{"compound": "BaLaNiBiO6", "space_group": "Cm, no. 8", "method": "optB88-vdW", "theoretical gap between filled and empty levels [eV]": 0.058}
{"compound": "LaAg5F8", "space_group": "I-4m2", "method": "hybrid DFT (HSE06)", "theoretical widest gap near the Fermi level [eV]": 2.794, "theoretical gap between filled and empty levels [eV]": 2.794}
{"compound": "Zr3RuRh2", "space_group": "P-3m1, no. 164", "system": "(10-10) face, 11.9 Å slab", "method": "DFT (r2SCAN)", "work function [eV]": 3.69}
{"compound": "SrAg2SeTe", "space_group": "P3m1, no. 156", "system": "(11-20) face, 9.0 Å slab", "method": "hybrid DFT (HSE06)", "ionization energy [eV]": 4.86}
{"compound": "TiAl6", "space_group": "C2/m, no. 12", "system": "(100) face, 14.2 Å slab", "method": "WC", "density of states within about 0.2 eV of the Fermi level [states/eV per atom]": 0.565}
{"compound": "Mn5FeGe3", "space_group": "P6_3/mcm, no. 193", "system": "Cu-on-Mn substitution (11-fold site), 1 of 20 replaced", "method": "DFT-PBEsol", "density of states within about 0.4 eV of the Fermi level [states/eV per atom]": 0.805, "spin polarisation near the Fermi level [%]": 0.20, "net spin moment of the cell [μB]": 47.7, "largest spin moment on one atom [μB]": 2.288}
{"compound": "Y3MoC3", "space_group": "Cmcm, no. 63", "method": "DFT (r2SCAN)", "lattice constant a [Å]": 8.826, "lattice constant b [Å]": 10.57, "lattice constant c [Å]": 5.155}
{"compound": "NbCo2Te3", "space_group": "P21/m", "method": "hybrid DFT (HSE06)", "remark": "doubtful: it includes the strain energy of another functional's geometry", "energy of formation [eV/atom]": -0.39}
{"compound": "Hf3Co2Ga4", "space_group": "P3", "system": "neutral Co vacancy (next to 6 Ga and 3 Hf), 27-atom cell", "method": "HISS", "density of states within about 0.4 eV of the Fermi level [states/eV per atom]": 0.320}
{"compound": "Li3LaAu4", "space_group": "C2/m", "method": "DFT-PBEsol", "volume [Å³/atom]": 18.3}
{"compound": "WMoGe2Si2", "space_group": "Amm2, no. 38", "method": "DFT (LDA)", "density of states within about 0.2 eV of the Fermi level [states/eV per atom]": 0.139}
{"compound": "Mo6AgSe8 Chevrel phase", "system": "neutral vacancy on the Se sublattice (next to 4 Mo), 30 atoms/cell", "method": "r2SCAN-L", "density of states within about 0.4 eV of the Fermi level [states/eV per atom]": 0.544}
{"compound": "La2FeZnO6", "space_group": "R-3", "system": "neutral Fe-on-Zn antisite, 40-atom cell", "method": "r2SCAN+rVV10", "density of states within about 0.4 eV of the Fermi level [states/eV per atom]": 0.161, "spin polarisation near the Fermi level [%]": 54.71, "net spin moment of the cell [μB]": 21.99, "largest spin moment on one atom [μB]": 3.717}
{"compound": "Ba2PdSn6", "space_group": "P-3m1, no. 164", "system": "(10-10) face, 5.9 Å slab", "method": "r2SCAN+SOC", "density of states within about 0.2 eV of the Fermi level [states/eV per atom]": 0.400}
{"compound": "ruthenium monoboride", "space_group": "Immm, no. 71", "system": "(010) face, 7.4 Å slab", "method": "r2SCAN+SOC", "surface energy [J/m2]": 3.24}
{"compound": "W2S3Te", "space_group": "C2/m, no. 12", "system": "sheet, 2-layer stack", "method": "HSE06+D3(BJ)", "electron affinity [eV]": 3.20}
{"compound": "YPd2Al", "space_group": "P6_3/mmc, no. 194", "method": "DFT-PBEsol", "density of states within about 0.4 eV of the Fermi level [states/eV per atom]": 0.542}
{"compound": "SrCu", "space_group": "R-3m, no. 166", "system": "(11-20) face, 4.3 Å slab", "method": "optB88-vdW", "remark": "doubtful", "density of states within about 0.2 eV of the Fermi level [states/eV per atom]": 0.487}
{"compound": "BaAuGa", "space_group": "P2_13, no. 198", "method": "DFT (r2SCAN)", "energy of formation [eV/atom]": -0.74}
{"compound": "Al7P2As5", "space_group": "Imm2, no. 44", "system": "Si-on-As substitution (site 3 of 3), 1 of 10 replaced", "method": "PBEsol+SOC", "substitution energy [eV]": 2.15}
{"compound": "KNa2ScI6", "space_group": "R3, no. 146", "system": "neutral vacancy on the I sublattice (site 1 of 2), 30 atoms/cell", "method": "HISS", "remark": "doubtful: the run may have ended in a false, metastable or unconverged electronic or spin state", "theoretical widest gap near the Fermi level [eV]": 2.938, "theoretical gap between filled and empty levels [eV]": 0.000, "largest spin moment on one atom [μB]": 0.582}
{"compound": "weberite Na2NiCrF7", "method": "DFT-PBEsol", "volume [Å³/atom]": 12.2, "lab value": "volume = 12.37 Å³/atom (diffraction)"}
{"compound": "TiMn2Ga5", "space_group": "I4/mmm", "method": "DFT-PBEsol", "energy of formation [eV/atom]": -0.30}
{"compound": "hexagonal mercury monoxide", "system": "Co-on-Hg substitution, 1 of 12 replaced", "method": "DFT (r2SCAN)", "net spin moment of the cell [μB]": 3, "largest spin moment on one atom [μB]": 2.494}
{"compound": "TaWGeSi3", "space_group": "P4mm", "system": "neutral Si vacancy (next to 1 Ge, 4 Si, 1 Ta and 4 W), 24-atom cell", "method": "hybrid DFT (HSE06)", "density of states within about 0.4 eV of the Fermi level [states/eV per atom]": 0.280}
{"compound": "MoVSe4", "space_group": "Pm, no. 6", "method": "TM", "remark": "doubtful: it includes the strain energy of another functional's geometry", "energy of formation [eV/atom]": -0.72}
{"compound": "MnFe6Ge6", "space_group": "P6/mmm, no. 191", "method": "DFT (r2SCAN)", "remark": "doubtful", "elastic constant C44 [GPa]": 51.45, "Poisson's ratio (Hill average)": 0.256, "longitudinal speed of sound in a polycrystal [km/s]": 5.362, "transverse speed of sound in a polycrystal [km/s]": 3.070, "elastic Debye temperature [K]": 425.6}
{"compound": "BaSrCa4P2Sb2", "space_group": "I4mm, no. 107", "method": "DFT (r2SCAN)", "elastic Debye temperature [K]": 196.7}
{"compound": "Ti2FePt", "space_group": "P4/mmm, no. 123", "system": "(110) face, 4.0 Å slab", "method": "hybrid DFT (HSE06)", "theoretical band gap [eV]": 0.00}
{"compound": "WRu2Ga", "space_group": "P4/mmm, no. 123", "system": "Sn-on-Ga substitution, 1 of 8 replaced", "method": "DFT (r2SCAN)", "lattice constant a [Å]": 2.981, "lattice constant c [Å]": 6.411, "mean distance from the doped site to its 8 nearest neighbours [Å]": 2.641, "change in volume per atom [%]": 1.305}
{"compound": "rock-salt ScSe", "space_group": "Fm-3m", "system": "Mo substituting for Sc, 1 in 16", "method": "rev-vdW-DF2", "density of states within about 0.4 eV of the Fermi level [states/eV per atom]": 0.627}
{"compound": "dititanium carbide", "space_group": "I4_1/amd, no. 141", "method": "vdW-DF-cx", "density of states within about 0.4 eV of the Fermi level [states/eV per atom]": 0.539}